LiH4BO4 (space group I-4, no. 82) by HSE → calculated least direct gap 7.21 eV
Al3FeO6 (space group R32, no. 155) by r²SCAN+U → calculated least direct gap 2.44 eV
RaCd2As2 (space group Pnma) by HSE → calculated least direct gap 0.51 eV
ZrY2O5 (space group P2_1/m, no. 11) by HSE → calculated least direct gap 5.84 eV
K2NaTlP2 (space group Ibam) by HSE → calculated least direct gap 1.37 eV
Cr2OF5 (space group C2) by r²SCAN+U → calculated least direct gap 0.93 eV
LuBiGeWO8 (space group I-4, no. 82) by r²SCAN → calculated least direct gap 2.87 eV, calculated band gap with spin-orbit coupling 2.48 eV
Li2RbSbS4 (space group I-42m, no. 121) by HSE → calculated least direct gap 3.34 eV
TlSO2Br (space group Pmmn, no. 59) by HSE → calculated least direct gap 2.68 eV
ZrNa2Ge2O7 (space group P-1, no. 2) by HSE → calculated least direct gap 5.76 eV, density 4.04 g/cm³
Ga4CdAs4S (space group R3m, no. 160) by HSE → calculated least direct gap 1.24 eV
kalsilite (AlKSiO4) (space group P6_3, no. 173) by HSE → calculated least direct gap 6.38 eV, density 2.58 g/cm³, energy above competing phases -47 meV/atom; vs lab value: density = 2.6 g/cm³ (kalsilite)
anti-PbCl2-type Cs2S by r²SCAN → calculated least direct gap 2.75 eV
MoLu2O6 (space group I-42m, no. 121) by HSE → calculated least direct gap 5.11 eV
Ba3Sb2 (space group R-3c, no. 167) by r²SCAN+rVV10 → calculated least direct gap 1.36 eV
Al3GaN4 (space group P6_3mc, no. 186) by HSE → calculated least direct gap 4.94 eV; vs lab value: Al0.75Ga0.25N (alloy, wurtzite, P63mc): band gap = 5.25 eV (film, 300 K, deep-UV photoluminescence)
CuPbF6 (space group P-1, no. 2) by r²SCAN → calculated least direct gap 0.76 eV
Pb2OF4 (space group C2/c, no. 15) by HSE → calculated least direct gap 2.33 eV
Ge2RuI6 (space group R-3, no. 148) by HSE → calculated least direct gap 2.12 eV
Au3RbCs2As2 (space group R-3m, no. 166) by HSE → calculated least direct gap 2.01 eV, calculated band gap with spin-orbit coupling 1.74 eV
TlNaF2 (space group C2/c, no. 15) by r²SCAN+rVV10 → calculated least direct gap 2.63 eV
TaCrEu2O6 (space group Fm-3m, no. 225) by HSE → calculated least direct gap 1.53 eV, density 8.58 g/cm³
LaRb3Cl6 (space group R-3c, no. 167) by HSE → calculated least direct gap 6.62 eV, density 2.61 g/cm³, energy above competing phases 20 meV/atom
BiSrS2F (space group P4/nmm, no. 129) by HSE → calculated least direct gap 1.22 eV; vs lab value: optical gap = 1.07 eV (at an unstated temperature, by optical absorption, on a powder)